| Crystal | Symmetry | Method | Remark | Result | lab value |
|---|---|---|---|---|---|
| Cs₃LaI₆ | No. 84 | HSE06 | - | theoretical minimum direct energy gap 4.27 eV; theoretical band gap in the presence of spin-orbit coupling 3.94 eV; theoretical min. direct gap (incl. SOC) 3.94 eV | - |
| K4CuP2S8 | P-1 | HSE06 | - | theoretical minimum direct energy gap 1.96 eV | - |
| Rb₂Gd₄Cu₄S₉ | No. 12 | r2SCAN | - | theoretical minimum direct energy gap 1.18 eV | optical gap 1.94 eV (at an unstated temperature, by diffuse reflectance) |
| KErMo₂O₈ | No. 60 | HSE06 | 4f levels left out | theoretical minimum direct energy gap 4.98 eV | - |